Calculated properties

At the r2SCAN level, Y2Mo2O7 (Fd-3m) (+0.8% uniaxial strain along [001]) shows an average volume per atom of 12.4 Å^3/atom. When unstrained Y2Mo2O7 (Fd-3m) is measured, the volume is 12.17 Å³/atom (diffraction).
At the LDA level, orthorhombic PdK₂S₂ (Immm) shows a calculated smallest valence-to-conduction band gap at the same k-point of 1.641 eV.
At the HSE06 level, tetragonal AgCuB₂Se₄ (I4̄) (+1.5% biaxial strain in the (001) plane) shows a strain along the (001) plane normal of -1.930 %.
According to r2SCAN, monoclinic Ag₂Au₆Mn (C2/m) (+2.4% biaxial strain in the (100) plane) has a net spin moment of 0.50 μB/atom.
At the SevenNet-0 (machine-learned potential) level, monoclinic Ni₆Mn₂Co (C2/m) shows a G_Hill of 52.50 GPa, a Young's modulus (Voigt–Reuss–Hill average) of 140.7 GPa, a Poisson's ratio (Hill) of 0.340, a longitudinal sound velocity vl (polycrystalline) of 5.002 km s⁻¹, an isotropic aggregate VS of 2.462 km s⁻¹ and an elastic Debye temperature θD of 369.0 K.
At the r2SCAN level, zincblende CdTe (F4̄3m) shows a calculated smallest valence-to-conduction band gap at the same k-point of 1.156 eV. In experiments on it, the band gap is 1.47 eV (zinc blende, 298 K).
At the r2SCAN level, tetragonal Al₂Rh₄FeCd (P4/mmm) shows a formation energy of -0.66 eV per atom.
According to r2SCAN, monoclinic Ni₄CuCo₃ (Cm) has a net spin moment of 1.04 μB/atom.
At the HSE06 level, triclinic NaSeO₄ (P1̄) shows a calculated VBM–CBM gap of 5.50 eV.
At the PBEsol level, hexagonal NiCu₃Nb₂ (P6₃/mmc) shows a crystallographic density Dx of 9.184 g/cm^3, a ⟨dNN⟩ of 2.503 Å, a cell length a of 4.774 Å, a cell length c of 7.973 Å and a mean distance between the nickel site and the 6 closest atoms of 2.430 Å.
According to LAK, trigonal VZrN₂ (P3m1) has a mean density of states in a window of roughly ±0.4 eV centred on EF of 0.569 states/eV per atom.
According to HSEsol, orthorhombic CoMo₅Ti₂ (Pmmm) (+1% uniaxial strain along [100]) has a calculated VBM–CBM gap of 0.00 eV.
According to SevenNet-l3i5 (machine-learned potential), Ru2VO6 (P-421m) has a G_Hill of 66.87 GPa, a Young's modulus (Voigt–Reuss–Hill average) of 181.9 GPa and a Poisson's ratio (Hill) of 0.360.
At the rev-vdW-DF2 level, rhombohedral Bi₂SSe₂ (R3m) shows a stiffness matrix element C33 of 38.69 GPa, a stiffness matrix element C44 of 23.39 GPa and a Poisson's ratio (Hill) of 0.244.
At the DD-r²SCANH level, RuO4 (C2/c) shows a calculated VBM–CBM gap of 4.68 eV.
At the PBEsol level, tetragonal Mo₈W (I4/mmm) (remark: without LO-TO splitting) shows a highest phonon wavenumber at q = 0 (without LO–TO splitting) of 260 cm⁻¹.
At the PBEsol level, rhombohedral Fe₆Co (R3̄m) shows an average volume per atom of 9.8 Å^3/atom.
At the PBEsol level, tetragonal AlAu₄Mg₃ (I4/mmm) shows an average volume per atom of 16.9 Å^3/atom.
At the HSE06 level, Pd2Pt6In (Imm2) (+0.75% biaxial strain in the (100) plane) shows a calculated VBM–CBM gap of 0.00 eV.
According to optPBE-vdW, rhombohedral FeCr₃V₂ (R3̄m) (remark: doubtful: it includes the strain energy of another functional's geometry) has a formation energy of 0.05 eV per atom.
At the SCAN+rVV10 level, monoclinic NiPdTa₂Si₄ (Pm) shows a formation energy of -0.33 eV per atom.
At the MACE-MPA-0 (machine-learned potential) level, Cd2SnO4 (Fddd) shows an average volume per atom of 15.1 Å^3/atom. As measured, Cd2SnO4 (Pbam) has a volume of 12.51 Å³/atom (diffraction).
At the r2SCAN level, tetragonal ordered SrTa₀.₅Nb₀.₅NO₂ (P4cc) (at 2.5 GPa) shows a me* of 0.57 m0.
At the r2SCAN level, trigonal LaHg₂NaP₂ (P3̄m1) shows a calculated VBM–CBM gap of 0.00 eV.